Simulation summary

Within GFN1-xTB (tight binding), ordered Sn0.5Ge0.5 (P63mc, no. 186) (+0.5% uniaxial deformation along [0001]) is found to have an energy relative to the unstrained cell of 0.225 meV/atom and a uniaxial stress, positive in tension of 0.439 GPa.

Within PET-MAD-S 1.6 (machine-learned potential), trigonal barium silicide (under +5.4% shear between [0001] and [1-100]) (remark: without LO-TO splitting) is found to have a highest zone-center phonon of 420 cm-1. Experimentally, BaSi2 (orthorhombic, Pnma) has a highest zone-centre phonon of 486 cm⁻¹ (film, Raman microscopy).